DFT results

At the PET-OMat-S (machine-learned potential) level, LaGa2 in P6/mmm, #191 (biaxially strained by +0.75% in the (0001) plane) shows a volume per atom of 24.4 Å³ per atom. As measured, unstrained LaGa2 (P6/mmm) has a volume of 23.79 Å³/atom (diffraction). According to MACE-MPA-0 (machine-learned potential), GaAlO3 in Cm (-3% biaxial strain in the (010) plane) has a volume per atom of 9.9 Å³ per atom. At the PBE+U level, CsKCr4O9 in C2/m, #12 shows a volume per atom of 14.2 Å³ per atom. At the PBEsol level, InGa3Al2N6 in Pm, #6 shows a volume per atom of 11.7 Å³ per atom.